Computed values

Crystal  Symmetry  Case  Functional  Remark  Calculated bandgap [eV]  experimental value
orthorhombic PtHfSi  Imm2, orthorhombic  -  GGA-PBEsol  -  0.00  -
tetragonal Au2YBa  P4/mmm, tetragonal  lattice fixed to that of BaCaAu2  AM05  -  0.00  -
tetragonal CuZrHf  P4/mmm, tetragonal  lattice fixed to that of HfTiCu  GGA-PBEsol  -  0.00  -
orthorhombic Ba2GeO4  Ama2, orthorhombic  -  r²SCAN  -  4.30  -
PbS2  Fd-3m  -  r²SCAN  -  0.56  -
GaAlB2P4  Pm  -2.4% biaxial strain in the (100) plane  HSE06  -  0.82  -
orthorhombic ordered Rb0.5K0.5AuSe0.5S0.5  Amm2, orthorhombic  +1% biaxial strain in (001), no Poisson relaxation  rev-vdW-DF2  -  1.78  -
triclinic ordered NaCd0.5Zn1.5Al0.5Ga0.5S4  P1, triclinic  -  HSE06  -  3.41  -
brownmillerite-type In2Sr2O5  -  uniaxial strain ∥ [001]: +2%, transverse dimensions constant  HSE06  -  2.31  -
tetragonal ordered K0.5Na0.5GaSi  P4mm, tetragonal  -  HSEsol  -  0.00  -
monoclinic ordered Ti0.5Zr0.5S1.5Se0.5  Pm, monoclinic  -  LDA  doubtful: the gap is so narrow that the bands may be crossed or inverted  0.10  -
monoclinic ordered MgHf0.5Ti0.5N2  P2/m, monoclinic  uniaxial strain ∥ [001]: +1.5%, transverse dimensions constant  HSE06  -  1.65  -
monoclinic Sc6As2PSe3  C2/m, monoclinic  under uniaxial strain of +2.4% in the [100] direction  HSE03  -  0.00  -
cubic RuMoV2  Fm-3m, cubic  lattice fixed to that of Nb2MoRu  r²SCAN  -  0.00  -
rhombohedral AlInMgO4  R3m, rhombohedral  under uniaxial strain of +1% in the [0001] direction  vdW-DF-C09  -  2.55  -
rhombohedral Zn2CuBa  R-3m, rhombohedral  -  HSE06  -  0.00  -
trigonal Zr3SSeTe4  P3m1, trigonal  -  HSE06  -  0.00  -
HgZn3SeTe3  R3m  at 1 GPa  HSE06  -  0.75  -
In2Al4N3Sb3  P3m1  -  GGA-PBEsol  -  0.00  -
TiMoTaSe6  P3m1  -  HSE06  -  0.00  -
orthorhombic Ag3PS4  Pmn21, orthorhombic  -  r²SCAN+D4  -  1.63  band gap 2.43 eV (powder, diffuse reflectance)
rhombohedral ordered Mg0.5Hg0.5S  R-3m, rhombohedral  (0001) biaxial strain, ε = +0.5%  WC  -  1.50  -
rhombohedral BaSbO3  R-3, rhombohedral  -  HISS  -  2.21  BaSbO3 (breathing-distorted cubic perovskite, Fm-3m): smallest direct gap 2.54 eV (powder, 300 K, diffuse reflectance spectroscopy)
ZrV4Hf  F-43m  on the lattice of ZrV4W  HSE06  -  0.00  -